First-principles data

the nickel iron oxide Ni13FeO14 [C2/m, #12] was studied in r²SCAN+U, where its calculated density equals 6.71 g/cm3 and its energy relative to the most stable decomposition products equals 11 meV atom⁻¹.

Measurements on LiV2O5 (Cmcm) find a volume of 12.53 Å³/atom (diffraction). delta-LiV2O5 [Cmcm] was studied in PBE0, where its volume per atom equals 12.6 Å³/atom.